Calculated properties

When NbZr$_{2}$TiN$_{4}$ (P-6m2, No. 187) (at the lattice parameters of HfZr$_{2}$NbN$_{4}$) is calculated with PBE, the theoretical E$_{gap}$ is 0.0 eV.
When layered RhLiO$_{2}$ (R-3m, No. 166) (+0.8% [11-20] uniaxial strain) is calculated with AM05, the theoretical E$_{gap}$ is 1.3 eV.
Experiment gives unstrained ZnTe (F-43m) a band gap of 2.26 eV. When zinc-blende ZnTe (under biaxial strain of +1.6% in the (001) plane) is calculated with PBE+D3(BJ), the theoretical E$_{gap}$ is 1.2 eV.
When Rb$_{3}$As (P6$_{3}$/mmc, No. 194) is calculated with PBE, the theoretical E$_{gap}$ is 0.0 eV.